Simulation summary

Q: What does DFT (PBEsol) give for ScIrCu in Cmcm, no. 63 (remark: without LO-TO splitting)?
A: The highest Γ-point phonon frequency is 264 cm⁻¹.

Task: estimate the r2SCAN+rVV10 result for HfZrRh2As2 in P-4m2.
Answer: effective mass of electrons 0.65 mₑ

Task: estimate the PET-MAD-S 1.6 (machine-learned potential) result for Mg₃Pd₄In₂ in P-3m1, no. 164.
Answer: second-order elastic constant C44 27.29 GPa, VRH Poisson's ratio 0.368, longitudinal sound speed in the polycrystalline material 4.051 km/s, transverse wave speed cT in a polycrystalline solid 1.853 km/s and Debye temperature ΘD from the average sound velocity 242.1 K

Q: What does DFT (PBEsol) give for HgZn5Se2Te4 in P3m1 (remark: without LO-TO splitting)?
A: The highest Γ-point phonon frequency is 227 cm⁻¹.

Q: What does SOGGA give for MoCu₂ in C2/c, no. 15?
A: The electronic DOS in a window of about ±0.2 eV centered on the Fermi energy is 0.679 states/eV per atom.

Task: estimate the DFT (r2SCAN) result for MgZn₂S₃ in P3m1, no. 156.
Answer: formation energy -1.21 eV atom⁻¹

Task: estimate the MACE-MPA-0 (machine-learned potential) result for BaPd₂Sn₂ in C2/m, no. 12.
Answer: formation energy -0.72 eV atom⁻¹

Q: What does HSE03 give for In₆Al₂O in Fm-3m, no. 225?
A: The compression modulus is 43 GPa.

Q: What does PBEsol on HSE06 bands + SOC give for Sc3AlN4 in Cmmm (-0.5% biaxial strain in the (001) plane)?
A: The orientation-averaged electron mobility at 300 K is 758.2 cm2/V·s, the mean μe in the strained plane at 300 K is 646.9 cm2/V·s, the μe,⊥(300 K) along the strain-plane normal is 980.9 cm2/V·s, the orientation-averaged mobility of holes at 300 K is 465.1 cm2/V·s, the average hole mobility in the strained plane at 300 K is 493.4 cm2/V·s and the component of the hole mobility tensor normal to the strained plane at 300 K is 408.7 cm2/V·s.

Q: What does rev-vdW-DF2 give for Pd5SnP in P4/mmm?
A: The atomic volume is 16.1 Å^3/atom.

Task: estimate the HSE06+D3(BJ) result for Ti₄N₄At₃Br in Fmm2, no. 42.
Answer: calculated band-gap energy 0.00 eV

Q: What does DFT (PBEsol) give for PtRh2Cu in Cmmm?
A: The formation energy is 0.04 eV atom⁻¹.

Task: estimate the hybrid DFT (HSE06) result for CsLaS₂O₈ in P-3m1, no. 164.
Answer: calculated band-gap energy 6.79 eV

Task: estimate the r2SCAN+rVV10 result for Sr2Cr3As2O2 in I-4m2 (at 8 GPa).
Answer: electronic DOS in a window of about ±0.2 eV centered on the Fermi energy 0.235 states/eV per atom, spin polarization P close to the Fermi level 3.80 % and maximum site-projected spin moment 3.202 μ_B
In the lab, Sr2Cr3As2O2 (I4/mmm) at ambient pressure shows an ordered moment of 2.68 μB (for Cr, neutron powder diffraction).

Q: What does hybrid DFT (HSE06) give for Pb₄Zn₂Se₅Te in P-3m1, no. 164 (on the lattice of Pb4Cd2Se5Te)?
A: The calculated Eg^dir is 0.764 eV.

Q: What does TM give for Mg2LaTaO6 in C2/m (remark: doubtful: it includes the strain energy of another functional's geometry)?
A: The formation energy is -2.90 eV atom⁻¹.

Task: estimate the DFT (PBEsol) result for Au₅Cu in P4/mmm, no. 123 (remark: without LO-TO splitting).
Answer: highest Γ-point phonon frequency 200 cm⁻¹

Q: What does DFT (PBEsol) give for Be5STe4 in R3m (+2% biaxial strain in the (10-10) plane, other dimensions held)?
A: The total energy per atom referenced to zero strain is 7.854 meV atom⁻¹ and the avg. in-plane stress (+ = tension) is 2.949 GPa.

Task: estimate the DFT (PBEsol) result for BaAl₂Se₄ in I4/m, no. 87 (on the lattice of BaFe2Se4) (remark: without LO-TO splitting).
Answer: highest Γ-point phonon frequency 552 cm⁻¹

Task: estimate the LAK result for K4ZnNiSe4 in C2/m (remark: doubtful: it includes the strain energy of another functional's geometry).
Answer: formation energy -0.99 eV atom⁻¹

Q: What does r2SCAN+rVV10 give for In₄Pb₃GeTe₄ in Cm, no. 8?
A: The electronic DOS in a window of about ±0.4 eV centered on the Fermi energy is 0.109 states/eV per atom, the maximum zone-centre phonon frequency ω_max of the modelled cell is 219.8 cm⁻¹ and the mixing enthalpy with respect to R-3m InGeTe and R-3m InPbTe is 1.419 meV atom⁻¹.

Q: What does DFT (PBEsol) give for Ca₂Au in I4/mmm, no. 139?
A: The atomic volume is 28.4 Å^3/atom.

Q: What does DFT (PBEsol) give for LiBa₂AgP₂ in P-6m2, no. 187?
A: The hole effective mass mh* harmonically averaged over directions is 0.161 mₑ, the shear modulus (VRH average) is 34.12 GPa, the E_Hill is 83.71 GPa, the second-order elastic constant C11 is 107.9 GPa and the second-order elastic constant C12 is 29.04 GPa.

Q: What does r2SCAN+D3(BJ) give for CuAlCl₄ in C2, no. 5?
A: The maximum zone-centre phonon frequency ω_max of the modelled cell is 500.9 cm⁻¹.